{"formula": "La2CeSn3Bi6", "sg": "C2/m", "xc": "PET-OMat-S (machine-learned potential)", "formation energy [eV/atom]": -0.52}
{"formula": "LaPtAs", "sg": "P63/mmc", "case": "neutral V_La (site 1 of 2), 36-atom host supercell", "xc": "hybrid DFT (HSE06)", "density of states within about 0.4 eV of the Fermi energy [states/eV per atom]": 0.235}
{"formula": "GaBAs2", "sg": "Fmm2", "case": "neutral Cu interstitial, 32-atom cell, from the pure elements", "xc": "DFT-PBEsol", "formation energy E_f [eV]": 2.19}
{"formula": "ordered PbSe0.5Te0.5", "sg": "R3m", "case": "(11-20)-oriented surface, thickness t = 4.3 Å", "xc": "HSEsol", "remark": "doubtful: it includes the strain energy of another functional's geometry", "surface energy σ [J/m2]": 0.28}
{"formula": "CaO2", "sg": "C2/c", "case": "(010)-oriented surface, thickness t = 8.9 Å", "xc": "DFT (r2SCAN)", "surface energy σ [J/m2]": 1.50}
{"formula": "ordered In0.625Ga0.375Se0.625S0.375", "sg": "P3m1", "case": "Hg_Ga (site 2 of 3), with 11.1% mercury", "xc": "rVV10", "remark": "doubtful", "net spin magnetic moment per cell [μB]": 0.103, "highest spin moment of any atom [μB]": 0.009}
{"formula": "Au4Sn3Sb", "sg": "Pmm2", "xc": "r2SCAN+D3(BJ)-ATM", "average volume per atom [Å³/atom]": 22.0}
{"formula": "Fe2Co2PtNi", "sg": "P-3m1", "xc": "DFT-PBEsol", "total magnetic moment per atom [μ_B/atom]": 1.61}
{"formula": "V5S8", "sg": "C2/m", "case": "Mn_V (site 3 of 3), sublattice concentration 1/10", "xc": "hybrid DFT (HSE06)", "remark": "doubtful: it includes the strain energy of another functional's geometry", "ΔE_sub [eV]": -0.69}
{"formula": "Mg3La3Pd2In", "sg": "P-62m", "case": "(10-10) surface, 13.0 Å film", "xc": "DFT-PBEsol", "work function φ [eV]": 2.85}
{"formula": "NbRh2Zn", "sg": "I4/mmm", "xc": "DFT (LDA)", "remark": "doubtful: it includes the strain energy of another functional's geometry", "formation energy [eV/atom]": -0.52}
{"formula": "SrY2Al9", "sg": "R-3m", "xc": "DFT-PBEsol", "density of states within about 0.4 eV of the Fermi energy [states/eV per atom]": 0.444}
{"formula": "GaS", "sg": "Pnnm", "xc": "DFT (r2SCAN)", "formation energy [eV/atom]": -0.73, "observed": "GaS (P63/mmc): formation enthalpy = -194.1 kJ/mol, or -1.006 eV/atom (298 K)"}
{"formula": "Zr2Nb2C3", "sg": "R-3m", "case": "(11-20)-oriented surface, thickness t = 8.0 Å", "xc": "DFT-PBEsol", "density of states within about 0.2 eV of the Fermi energy [states/eV per atom]": 0.640}
{"formula": "Pd4Au4Bi", "sg": "I4/mmm", "xc": "PET-OMAD-S (machine-learned potential)", "Voigt–Reuss–Hill shear modulus [GPa]": 35.23, "aggregate Young's modulus Y (VRH) [GPa]": 98.40, "elastic modulus C11 [GPa]": 212.6, "elastic modulus C12 [GPa]": 120.6, "elastic modulus C13 [GPa]": 142.9, "elastic modulus C33 [GPa]": 188.4}
{"formula": "CoTcCl6", "sg": "P-31m", "case": "neutral V_Cl, 24-atom host supercell", "xc": "hybrid DFT (HSE06)", "computed electronic gap between occupied and empty levels [eV]": 1.096, "net spin magnetic moment per cell [μB]": 9, "highest spin moment of any atom [μB]": 2.679}
{"formula": "In3Ga2Al3As8", "sg": "P222", "case": "Cd substituting for In (site 2 of 3), 1 in 6", "xc": "DFT (LDA)", "remark": "doubtful", "net spin magnetic moment per cell [μB]": 0.000, "highest spin moment of any atom [μB]": 0.000}
{"formula": "Cd5ZnSe5Te", "sg": "P3", "case": "neutral Te-on-Cd antisite (site 2 of 3), 36-atom cell", "xc": "DFT-PBEsol", "computed electronic gap between occupied and empty levels [eV]": 0.060}
{"formula": "In5AlAs3Sb3", "sg": "Amm2", "case": "(010)-oriented surface, thickness t = 8.6 Å", "xc": "DFT (r2SCAN)", "work function φ [eV]": 4.38}
{"formula": "Mg3PtAu2", "sg": "P4/mmm", "case": "(101)-oriented surface, thickness t = 6.0 Å", "xc": "DFT-PBEsol", "density of states within about 0.2 eV of the Fermi energy [states/eV per atom]": 0.369}
{"formula": "Ba3Nb2CrO9", "sg": "P-3m1", "xc": "SevenNet-0 (machine-learned potential)", "Voigt–Reuss–Hill shear modulus [GPa]": 70.72, "aggregate Young's modulus Y (VRH) [GPa]": 176.2, "elastic modulus C11 [GPa]": 212.7, "elastic modulus C12 [GPa]": 68.93, "elastic modulus C13 [GPa]": 65.58, "elastic modulus C33 [GPa]": 214.2}
{"formula": "NpCo2", "sg": "Fd-3m", "case": "Au_Co, sublattice concentration 1/16", "xc": "DFT-PBEsol", "remark": "doubtful", "lattice constant a [angstrom]": 6.887, "average bond length at the dopant site (6 nearest neighbors) [angstrom]": 2.494}
{"formula": "L21 TaCo2Ga", "case": "Nb_Ta, sublattice concentration 1/8", "xc": "DFT (r2SCAN)", "density of states within about 0.4 eV of the Fermi energy [states/eV per atom]": 0.222, "spin polarisation near the Fermi level [%]": 87.01, "net spin magnetic moment per cell [μB]": 16, "highest spin moment of any atom [μB]": 1.163}
{"formula": "fergusonite GdNbO4", "case": "Ti_Gd, sublattice concentration 1/4", "xc": "hybrid DFT (HSE06)", "remark": "doubtful", "computed largest energy gap near the Fermi level [eV]": 2.528, "observed": "undoped GdNbO4 (monoclinic fergusonite, C2/c): band gap = 4.93 eV (powder, UV-vis diffuse reflectance)"}